Simulation summary

1T-PdSe<sub>2</sub> (P-3m1) by r2SCAN+rVV10 -> ΔE<sub>f</sub> -0.3 eV per atom
Ra<sub>2</sub>GaSi<sub>3</sub>H (P3m1) by r²SCAN -> ΔE<sub>f</sub> -0.3 eV per atom
CaYO(BO<sub>3</sub>) (R32) by r²SCAN -> ΔE<sub>f</sub> -3.3 eV per atom
Ag<sub>3</sub>IBr<sub>3</sub>Cl (C2/m) by r2SCAN+rVV10 -> ΔE<sub>f</sub> -0.4 eV per atom
ThSiO4 (I41/amd) by r²SCAN -> ΔE<sub>f</sub> -3.6 eV per atom; vs experimental value: formation enthalpy = -2118 kJ/mol, or -3.658 eV per atom (by oxide melt solution calorimetry)
Hg<sub>2</sub>SnF<sub>3</sub> (R-3m) by r2SCAN+rVV10 -> ΔE<sub>f</sub> -1.6 eV per atom
Sm<sub>2</sub>ThAlC (P4<sub>2</sub>/mmc) by r²SCAN -> ΔE<sub>f</sub> -0.4 eV per atom
Th<sub>3</sub>CTe (Cmcm) by r²SCAN -> ΔE<sub>f</sub> -0.7 eV per atom
RbLa<sub>2</sub>CuSe<sub>4</sub> (Cmcm) by r²SCAN -> ΔE<sub>f</sub> -1.8 eV per atom
CdSO4 (Cmcm) by r2SCAN+D4 -> ΔE<sub>f</sub> -1.6 eV per atom; vs experimental value: CdSO4 (Pmn21): formation enthalpy = -933.4 kJ/mol (single crystal, 298 K)
In<sub>3</sub>SbTe<sub>2</sub> (P-3m1) by r2SCAN+rVV10 -> ΔE<sub>f</sub> -0.3 eV per atom
Li3AlSb2 (Ibam) by r2SCAN+rVV10 -> ΔE<sub>f</sub> -0.5 eV per atom
Cs2Ti5O11 (C2/m) by r²SCAN -> ΔE<sub>f</sub> -3.1 eV per atom
TiTaC<sub>2</sub> (R-3m) by r²SCAN -> ΔE<sub>f</sub> -0.9 eV per atom
MgZr (P4/mmm) by r²SCAN -> ΔE<sub>f</sub> 0.1 eV per atom
Rb2NaBiBr6 (Fm-3m) by r2SCAN+rVV10 -> ΔE<sub>f</sub> -1.5 eV per atom